Crystal  Space group  System  experimental value  Theory  Remark  Result
Mg2HfO4  Fd-3m, no. 227  nitrogen on the oxygen site, dopant: N, 12.5%  -  TPSS  -  calculated widest gap near the Fermi level 3.118 eV; calculated gap between filled and empty levels 0.000 eV
rock-salt SnTe  Fm-3m  Si substituting for Sn, 1 in 16  undoped SnTe (rock salt, Fm-3m): band gap 0.18 eV  LDA  doubtful: the cells may differ in a second way, such as a distortion that only some of them made, so their differences needn't come from the stated change  calculated widest gap near the Fermi level 0.267 eV; calculated gap between filled and empty levels 0.267 eV
tetragonal perovskite strontium hafnate  -  sodium on the hafnium site, dopant: Na, 25%  undoped SrHfO3 (cubic perovskite, Pm-3m): band gap 6.1 eV  DSH  -  calculated widest gap near the Fermi level 1.919 eV; calculated gap between filled and empty levels 0.000 eV; net spin moment of the cell 3 μB; largest spin moment on one atom 0.518 μB
chalcopyrite cadmium silicon arsenide  -  nickel on the silicon site, substitution level 1/10  undoped CdSiAs2 (chalcopyrite, I-42d): band gap 1.6 eV (298 K)  HSE06  doubtful: the run may have ended in a false, metastable or unconverged electronic or spin state  calculated widest gap near the Fermi level 0.744 eV; calculated gap between filled and empty levels 0.000 eV
KNbO3  P4mm  Mg substituting for K, 1 in 6  -  HSE06  doubtful: the cell isn't fully relaxed  calculated widest gap near the Fermi level 3.318 eV; calculated gap between filled and empty levels 0.000 eV
InAl7As8  R3m, no. 160  gallium on the aluminum site (site 2 of 7), substitution level 1/21  -  Hartree-Fock  -  calculated widest gap near the Fermi level 6.941 eV; calculated gap between filled and empty levels 6.941 eV
Mg2Pb5S7  C2/m, no. 12  neutral sulfur monovacancy (site 3 of 4), periodic cell with 42 atoms  -  HSE06  -  calculated widest gap near the Fermi level 0.515 eV; calculated gap between filled and empty levels 0.515 eV
CsAsH  C2/m, no. 12  neutral hydrogen monovacancy, periodic cell with 54 atoms  -  PBEsol  doubtful: the moment doesn't fit the electron count, so bands are partly filled on this k-mesh  calculated widest gap near the Fermi level 0.424 eV; calculated gap between filled and empty levels 0.000 eV
MgP4  P-1  Te substituting for P (4-fold site), 1 in 24  -  r2SCAN+rVV10  -  calculated widest gap near the Fermi level 0.473 eV; calculated gap between filled and empty levels 0.000 eV
Ga4Al2P3Sb3  Pm  neutral Al-on-Ga antisite (next to 3 P and 1 Sb), 24-atom cell  -  PBE0  -  calculated widest gap near the Fermi level 1.267 eV; calculated gap between filled and empty levels 1.267 eV
In2Al5Sb7  I-4m2  Cd substituting for Al (site 3 of 3), 1 in 10  -  r2SCAN-L  -  calculated widest gap near the Fermi level 0.963 eV; calculated gap between filled and empty levels 0.000 eV
InGa2Al3P6  P3m1  neutral Ga-on-P antisite (next to 4 Ga), 48-atom cell  -  PBEsol  doubtful  calculated widest gap near the Fermi level 0.360 eV
ScAl4N5  Cm, no. 8  -  Al0.8Sc0.2N (alloy, P63mc): band gap 5.0 eV (film, absorption edge from spectroscopic ellipsometry)  HSE06  -  calculated widest gap near the Fermi level 4.127 eV; calculated gap between filled and empty levels 4.127 eV
calcium pyrotantalate  C2/m, no. 12  molybdenum on the tantalum site, substitution level 1/6  -  M08-HX  doubtful  calculated widest gap near the Fermi level 5.781 eV
CaGe2O5  Pbam, no. 55  silicon on the germanium site (5-fold site), substitution level 1/8  -  PBE0  -  calculated widest gap near the Fermi level 5.663 eV; calculated gap between filled and empty levels 5.663 eV
Ga4AlAs2Sb3  Cm, no. 8  -  -  HISS  -  calculated widest gap near the Fermi level 1.375 eV; calculated gap between filled and empty levels 1.375 eV
delafossite CuGaO2  R-3m  Zr substituting for Cu, 25% Zr  undoped CuGaO2 (R-3m): band gap 2.55 eV (powder, optical absorption)  PBEsol+U  doubtful: the moment doesn't fit the electron count, so bands are partly filled on this k-mesh  calculated widest gap near the Fermi level 0.887 eV; calculated gap between filled and empty levels 0.000 eV
ramsdellite titanium dioxide  -  chromium on the titanium site, substitution level 1/8  undoped TiO2 (anatase, I41/amd): band gap 3.2 eV (bulk)  optB88-vdW  doubtful  calculated widest gap near the Fermi level 0.832 eV
In2SeS  P3m1, no. 156  neutral selenium interstitial, periodic cell with 36 atoms  -  HSE06+D3  -  calculated widest gap near the Fermi level 1.368 eV; calculated gap between filled and empty levels 1.368 eV
In3GaAl3P7  Imm2, no. 44  lead on the indium site (site 1 of 3), substitution level 1/6  -  GAM  -  calculated widest gap near the Fermi level 0.844 eV; calculated gap between filled and empty levels 0.000 eV
K2NiPbN6O12  Fm-3, no. 202  neutral potassium monovacancy, periodic cell with 44 atoms  -  HSE06  -  calculated widest gap near the Fermi level 2.870 eV; calculated gap between filled and empty levels 0.000 eV; net spin moment of the cell 3 μB; largest spin moment on one atom 1.450 μB
Cs3ZnH5  I4/mcm  -  -  BEEF-vdW  -  calculated widest gap near the Fermi level 2.989 eV; calculated gap between filled and empty levels 2.989 eV
Mg2ZnSb2  P3m1, no. 156  -  -  HSE06  -  calculated widest gap near the Fermi level 0.206 eV; calculated gap between filled and empty levels 0.206 eV
Sc3InAl2N6  Pm, no. 6  -  -  HSE06  -  calculated widest gap near the Fermi level 2.337 eV; calculated gap between filled and empty levels 2.337 eV
MgCd2Hg2Te5  Cm, no. 8  gold on the cadmium site (site 2 of 2), substitution level 1/6  -  SG4  -  calculated widest gap near the Fermi level 0.240 eV; calculated gap between filled and empty levels 0.000 eV
La3YO6  R-3, no. 148  lutetium on the lanthanum site, substitution level 1/12  -  HISS  -  calculated widest gap near the Fermi level 6.046 eV; calculated gap between filled and empty levels 6.046 eV
Y4Sc3InN8  P2/m  -  -  vdW-DF-cx  -  calculated widest gap near the Fermi level 0.360 eV; calculated gap between filled and empty levels 0.360 eV
CaZnPH  P63mc  neutral Zn vacancy, 32-atom cell  -  HSE06  -  calculated widest gap near the Fermi level 1.550 eV; calculated gap between filled and empty levels 0.000 eV
NbVO5  Pnma, no. 62  phosphorus on the oxygen site (site 4 of 4), substitution level 1/20  -  GW (G0W0 from r2SCAN)  -  calculated widest gap near the Fermi level 1.895 eV; calculated gap between filled and empty levels 1.895 eV
InAl4As2Sb3  Cm, no. 8  neutral antimony on the arsenic site (site 2 of 2), periodic cell with 30 atoms  -  HSE06  -  calculated widest gap near the Fermi level 1.540 eV; calculated gap between filled and empty levels 1.540 eV
TiSi3C4  Amm2, no. 38  -  -  v2-sregTM  -  calculated widest gap near the Fermi level 1.559 eV; calculated gap between filled and empty levels 1.559 eV
Sr5Cu2O8  I4/mmm  Ba substituting for Sr (site 2 of 2), 1 in 15  -  OFR2  -  calculated widest gap near the Fermi level 0.595 eV; calculated gap between filled and empty levels 0.595 eV